DFT results

Calculations on TaNbVN<sub>3</sub> (Amm2) with WC yield a DOS within ~0.2 eV of E<sub>F</sub> of 0.141 states/eV per atom.

With PBEsol, we obtain for CoRu (Cmme) a DOS within ~0.2 eV of E<sub>F</sub> of 1.591 states/eV per atom, an average band velocity magnitude at E<sub>F</sub> of 3.025 10⁵ m/s, a spin polarization ratio near the Fermi energy of -30.24 % and a maximum local spin moment of 1.813 Bohr magnetons.

Calculations on CaPbNb<sub>2</sub>O<sub>6</sub> (P4/mmm) with LDA yield a DOS within ~0.2 eV of E<sub>F</sub> of 0.334 states/eV per atom.

Calculations on PtNiSi<sub>4</sub> (R-3m) (at 2.5 GPa) with WC yield a DOS within ~0.2 eV of E<sub>F</sub> of 0.321 states/eV per atom.

Calculations on Cu6GaBi (Pmm2) with PBE yield a DOS within ~0.2 eV of E<sub>F</sub> of 0.302 states/eV per atom.

Calculations on cubic perovskite KBiO3 (Pm-3m) with PBE yield a DOS within ~0.2 eV of E<sub>F</sub> of 0.372 states/eV per atom.

Calculations on Au<sub>3</sub>Cu<sub>3</sub>Sn<sub>2</sub> (Amm2) (uniaxial [010] strain of -3%) with PBEsol yield a DOS within ~0.2 eV of E<sub>F</sub> of 0.265 states/eV per atom, a strain energy of 2.575 meV/atom and a uniaxial tensile stress (negative in compression) of -1.717 GPa.

Calculations on MnCoNiAl (P4mm) with r²SCAN yield a DOS within ~0.2 eV of E<sub>F</sub> of 0.347 states/eV per atom, an average band velocity magnitude at E<sub>F</sub> of 4.567 10⁵ m/s, a spin polarization ratio near the Fermi energy of 16.14 % and a maximum local spin moment of 3.456 Bohr magnetons.

Calculations on Ca<sub>2</sub>MnFeSi<sub>2</sub> (P-4m2) (+2.25% shear, axes [001] and [100]) with PBEsol yield a DOS within ~0.2 eV of E<sub>F</sub> of 0.648 states/eV per atom, a spin polarization ratio near the Fermi energy of -12.81 %, a maximum local spin moment of 2.064 Bohr magnetons, a strain energy of 1.308 meV/atom and a shear component of the stress tensor of 0.985 GPa.

When CoPt (P4/mmm) is measured, the ordered moment is 1.7 μB (for Co, on a powder). With PBEsol, we obtain for Bh CoPt (P-6m2) a DOS within ~0.2 eV of E<sub>F</sub> of 0.971 states/eV per atom, an average band velocity magnitude at E<sub>F</sub> of 3.762 10⁵ m/s, a spin polarization ratio near the Fermi energy of -62.38 % and a maximum local spin moment of 1.928 Bohr magnetons.

With LDA (VWN), we obtain for MoNb<sub>2</sub>N<sub>3</sub> (P-3m1) a DOS within ~0.2 eV of E<sub>F</sub> of 0.571 states/eV per atom.

Calculations on Mg<sub>2</sub>PtPb (P6<sub>3</sub>/mmc) (at 0.5 GPa) with WC yield a DOS within ~0.2 eV of E<sub>F</sub> of 0.201 states/eV per atom.